Simulation summary

hybrid DFT (HSE06) predicts that SnV16Si7O56 (R-3) has a calculated Eg^SOC of 3.83 eV.

hybrid DFT (HSE06) gives Ba4ZrTi3O12 (I4mm, no. 107) a calculated Eg^SOC of 3.58 eV, a density of 6.12 g/cm^3 and an E_compound − E_competing phases of 7 meV atom⁻¹.

r²SCANh gives Y18Cu6ZrSi5S42 (R3, no. 146) a calculated Eg^SOC of 2.75 eV, a density of 4.04 g/cm^3 and an E_compound − E_competing phases of 16 meV atom⁻¹.

HSE06+D3 predicts that LaY11In12S36 (Pm, no. 6) has a calculated Eg^SOC of 3.04 eV, a density of 3.82 g/cm^3 and an E_compound − E_competing phases of 128 meV atom⁻¹.

r²SCANh predicts that CaBe8Cd7Ge16P32 (I-4, no. 82) has a calculated Eg^SOC of 1.72 eV, a density of 3.97 g/cm^3 and an E_compound − E_competing phases of 73 meV atom⁻¹.

r²SCANh gives Bi3GaTa12O36 (Cm, no. 8) a calculated Eg^SOC of 4.09 eV, a density of 8.61 g/cm^3 and an E_compound − E_competing phases of 50 meV atom⁻¹.

hybrid DFT (HSE06) predicts that YBi15Nb16O64 (P1, no. 1) has a calculated Eg^SOC of 3.70 eV.

r²SCANh predicts that Ag8Ge3SiSe4S8 (Cm) has a calculated Eg^SOC of 1.58 eV, a density of 5.00 g/cm^3 and an E_compound − E_competing phases of 19 meV atom⁻¹.

hybrid DFT (HSE06) predicts that GaSn16(BF4)7F28 (Cm) has a calculated Eg^SOC of 4.93 eV.

hybrid DFT (HSE06) predicts that In2S3 (I41/amd, no. 141) has a calculated Eg^SOC of 1.87 eV. Experimentally, it has a band gap of 2.0 eV (beta, tetragonal, single crystal, optical absorption).

hybrid DFT (HSE06) predicts that PbBe35(CN2)36 (I-42m, no. 121) has a calculated Eg^SOC of 3.95 eV.

r²SCANh predicts that Ba16AgCu15O24 (Cm, no. 8) has a calculated Eg^SOC of 3.03 eV, a density of 5.10 g/cm^3 and an E_compound − E_competing phases of 36 meV atom⁻¹.

HSEsol gives Tl24Mg3ZnCl32 (Pm-3m, no. 221) a calculated Eg^SOC of 3.02 eV, a density of 5.21 g/cm^3 and an E_compound − E_competing phases of 21 meV atom⁻¹.

r²SCANh predicts that Ag4In4PoO4(SeO4)7 (Cm, no. 8) has a calculated Eg^SOC of 1.41 eV, a density of 5.06 g/cm^3 and an E_compound − E_competing phases of 56 meV atom⁻¹.

hybrid DFT (HSE06) predicts that Sc24Al40O95Te (P1, no. 1) has a calculated Eg^SOC of 3.59 eV.

r²SCANh predicts that CaZn7Sn16O40 (Fmm2, no. 42) has a calculated Eg^SOC of 2.68 eV, a density of 6.02 g/cm^3 and an E_compound − E_competing phases of 91 meV atom⁻¹.